Simulation summary

crystal	symmetry	measured	theory	calculated energy band gap [eV]
FeSi-type RuSi	P213	band gap 0.31 eV (activated resistivity)	an optimally tuned hybrid with spin-orbit coupling	0.3
ScIrO3	R-3	-	HSE	3.4
LaGaAs2	Pnma	-	HSE	0.5
Ba2PbTiO6	Cm	-	an optimally tuned hybrid with spin-orbit coupling	2.7
Na5SiP3	P21/c	-	GW (G0W0 from r²SCAN)	2.5
N2O (nitrous oxide)	Pnma	-	HSE	7.5
Hf4Ta2TlPbB8	P3m1	-	r²SCAN	0.0
ZnPSe2S	P-1	-	HSE	3.1